First-principles data

- rock-salt LaP (space group Fm-3m), at 2 GPa: GGA-PBEsol bulk modulus 86 GPa; vs expt.: LaP (Fm-3m) at ambient pressure: bulk modulus = 67 GPa
- hexagonal close-packed Ag, under an applied pressure of 3 GPa: SCC-DFTB (tight binding) volume 18.8 Å³ per atom; vs expt.: Ag (P63/mmc) at ambient pressure: volume = 17.81 Å³/atom (diffraction)